Simulation summary

1. In2 P1 Sb1 [P3m1, No. 156], +0.5% isotropic strain within the (0001) plane: MACE-MPA-0 (machine-learned potential) volume 31.4 Å³ per atom
2. CdI2-type CoBr₂, alternating spin-up and spin-down (10-11) planes: rev-vdW-DF2 volume 23.3 Å³ per atom
3. Ga1 In1 N4 Sc2 [P3m1, No. 156]: PET-OMAD-S (machine-learned potential) volume 13.8 Å³ per atom
4. B4 Ni1 Tm1 [Pbam, No. 55]: DFT-PBE volume 9.4 Å³ per atom
5. Ba3FeGe5O14 [P1]: PBE+U volume 15.1 Å³ per atom
6. Cd4 S1 Se1 Te2 [Pm, No. 6], -1.2% isotropic strain within the (001) plane: DFT (r2SCAN) volume 30.7 Å³ per atom
7. chalcopyrite CuGaSe2 [I-42d], +1% biaxial strain in the (001) plane: DFT-PBE volume 23.0 Å³ per atom [experiment: unstrained CuGaSe2 (I-42d): volume = 21.76 Å³/atom (293 K, diffraction)]
8. Hf1 O6 Sr2 Ti1 [Pmm2, No. 25]: SevenNet-l3i5+D3(BJ) (machine-learned potential) volume 13.1 Å³ per atom
9. P1 Ru2 [Fm-3m, No. 225]: DFT (r2SCAN) volume 14.0 Å³ per atom [experiment: P1 Ru2 (Pnma): volume = 13.09 Å³/atom (diffraction)]
10. Al1 B2 Ga1 N4 [P3m1, No. 156]: rev-vdW-DF2 volume 8.4 Å³ per atom
11. Ga2 N3 Sc1 [Cm, No. 8]: PET-MAD-S 1.6 (machine-learned potential) volume 12.4 Å³ per atom
12. Al2 Ir1 [P4/mmm, No. 123], +1% isotropic strain within the (001) plane: DFT-PBE volume 17.6 Å³ per atom